DFT results

As measured, TiSi2 (Fddd) has a formation enthalpy of -160 kJ/mol, or -0.554 eV/atom (mass spectrometry). C49 TiSi2 (#63) was studied in DFT (r2SCAN), where its E_form equals -0.54 eV per atom.
Within DFT (r2SCAN), MgAg6Cd (#225) is found to have an E_form of -0.08 eV per atom.
Within DFT (r2SCAN), Hf3ZrO8 (P-1) is found to have an E_form of -3.77 eV per atom.
GaSeCl (#164) was studied in HSE06+D3, where its E_form equals -0.98 eV per atom.